DFT results

With PET-OMat-S (machine-learned potential), we obtain for IrPd2 (No. 139) a bulk modulus of 200 GPa.
With HSE06, we obtain for Ba2Ag4Sn3Pb (No. 115) a computed band gap of 0.0 eV.
With PBEsol+SOC, we obtain for AgCu2GaS4 (Pmn21) (-3% uniaxial strain along [001], other dimensions held) a computed band gap of 0.0 eV.
Calculations on CuGaSiTe4 (No. 82) (with the lattice vectors of CuInSiTe4) with mTASK yield a hole mass (harmonic mean over directions) of 0.570 m_e.
With r2SCAN+rVV10, we obtain for Mo4TiSe8Te2 (No. 156) a density of states within about 0.4 eV of the Fermi level of 0.466 states/eV per atom.
Calculations on Y3Au2Ag3 (No. 189) with HSE06 (remark: doubtful: it includes the strain energy of another functional's geometry) yield a formation energy of -0.6 eV/atom.
With mBEEF, we obtain for MgNi2Al (P4/mmm) a density of states within about 0.2 eV of the Fermi level of 0.497 states/eV per atom and a mean Fermi velocity of 4.958 10⁵ m/s.
Calculations on MnRh5Ga6 (No. 71) with r2SCAN yield a density of states within about 0.4 eV of the Fermi level of 0.327 states/eV per atom.
With revTPSS, we obtain for Sr4PBiS (No. 107) a volume of 35 Å³/atom.
Calculations on K2TeI2Br2 (Pmmn) with HSE06 yield a density of 3.488 g/cm³, a mean distance to the nearest neighbour of 3.023 Å, a lattice constant a of 8.142 Å, a lattice constant b of 8.948 Å and a lattice constant c of 8.096 Å.
With HSE06, we obtain for ordered PbS0.75Te0.25 (No. 12) a computed band gap of 1.0 eV.
Calculations on MgSnS2 (Pmmm) with PET-OMat-S (machine-learned potential) yield a lowest optical phonon at the zone centre (negative if imaginary) of -64.84 cm⁻¹.
With HSE06, we obtain for Mg4Mo3WN8 (No. 44) a computed band gap of 1.2 eV.
With PBEsol, we obtain for Rh6Zn3Al2Ga (No. 65) a volume of 13 Å³/atom.
With LDA, we obtain for stannite Cu2CdSnS4 (No. 121) a formation energy of -0.5 eV/atom.
With PBEsol, we obtain for hexagonal Li3Sb ((0001) in-plane biaxial strain of +2.4%) a strain normal to the (0001) plane of -0.082 %.
With HSE06, we obtain for Ti6Al2O (No. 225) a formation energy of -0.9 eV/atom.
Calculations on tetragonal scheelite BiVO4 ((001) in-plane biaxial strain of +1.6%) with r2SCAN+SOC yield a hole mass (harmonic mean over directions) of 1.125 m_e, an energy relative to the unstrained cell of 4.343 meV/atom and a mean in-plane stress, positive in tension of 3.336 GPa.
With SOGGA, we obtain for GaSbO4 (No. 1) a mean electron effective mass of 0.22 m_e.
With LDA, we obtain for Na2OsCl6 (R-3) (-1.5% biaxial strain in the (0001) plane) (remark: doubtful) a computed band gap of 0.0 eV.
With PET-OMAD-S (machine-learned potential), we obtain for 21H-SiC ((0001) in-plane biaxial strain of +1.5%) an energy relative to the unstrained cell of 8.007 meV/atom and a mean in-plane stress, positive in tension of 8.033 GPa.
Calculations on CoGe2 (No. 12) ((001) in-plane biaxial strain of +3%) with HSE06 yield a density of states within about 0.2 eV of the Fermi level of 0.379 states/eV per atom.
Calculations on InGa6P3As4 (R3m) (+2% biaxial strain in the (0001) plane) with HSE06 yield a computed band gap of 1.3 eV.
Calculations on C4H8N2S2 (C2/c) (at 6 GPa) with HSE06+D3 yield a computed smallest direct gap of 4.967 eV.
Calculations on Sc8Pt4Cu2ZnCd (No. 10) ((001) in-plane biaxial strain of -0.8%) with HISS yield a computed band gap of 0.0 eV.
As measured, Zr0.5Ti0.5Te2 (P2/m) has c = 6.55 Å (X-ray diffraction, on the paper's own axes). With r2SCAN+D3(BJ), we obtain for ordered Zr0.5Ti0.5Te2 (No. 10) ((100) in-plane biaxial strain of +1.2%) a lattice constant a of 6.555 Å, a lattice constant b of 3.934 Å, a lattice constant c of 6.818 Å, a density of 6.134 g/cm³, a mean distance to the nearest neighbour of 2.814 Å and a shortest distance from Zr to its first shell of neighbours of 2.884 Å.
Calculations on Pb3Si13 (No. 160) (uniaxial [0001] strain of +1.5%) with r2SCAN yield a density of states within about 0.4 eV of the Fermi level of 0.146 states/eV per atom, an energy relative to the unstrained cell of 2.305 meV/atom and a uniaxial stress, positive in tension of 2.046 GPa.
Calculations on InTaNi2 (No. 123) (with the lattice vectors of AlTaNi2) with r2SCAN yield a bulk modulus of 298 GPa.
With r2SCAN, we obtain for Mg3ZnAl2P2N8 (No. 1) a volume of 11 Å³/atom.
Calculations on RhAg3Cu4 (No. 10) (under biaxial strain of +2.4% in the (001) plane, other dimensions fixed) with r2SCAN yield a mean distance to the nearest neighbour of 2.660 Å, a shortest distance from Ag to its first shell of neighbours of 2.644 Å and a longest distance from Ag to its first shell of neighbours of 2.851 Å.
With rev-vdW-DF2, we obtain for GePBr (P63mc) (at 3 GPa) (remark: without LO-TO splitting) a highest zone-center phonon frequency of 346 cm-1.
Calculations on ordered AlSe0.2S0.8 (No. 71) with LDA yield a computed band gap of 0.0 eV.